DFT results

formula  space group  case  method  remark  result  lab value
γ-Mg2GeO4  -  -  hybrid DFT (HSE06)  -  volume 10 Å³ per atom  volume = 10.01 Å³/atom (diffraction)
Al1 Co5 Ti4  #123  -  DFT-PBEsol  -  D(E) averaged from about 0.2 eV below to about 0.2 eV above EF 1.005 states/eV per atom; spin polarization around the Fermi energy 1.10 %; maximum spin magnetic moment on a single atom 0.690 Bohr magnetons  -
Hf1 Rh6 Sn1  #123  -  DFT-PBEsol  -  volume 15 Å³ per atom  -
Al3 B2 N6 Sc1  #156  at 10 gigapascals  GLLB-SC  -  theoretical minimum vertical band gap 3.993 eV  -
Bi1 Ge1 Sb1 Se4  -  2D slab  HSE06@PBE  -  ionisation energy 5.7 eV  -
VSeS  Pm  spins alternating (001) planes  r2SCAN+D3(BJ)  -  magnetic moment 0.0 μB per atom  -
C2 F6 Zn1  #14  at 2 gigapascals  HSE06+D3  -  theoretical band gap 6.4 eV  -
ordered In0.25Ga0.75P  #156  -  MS2  doubtful: it includes the strain energy of another functional's geometry  ΔHf -0.3 eV atom⁻¹  -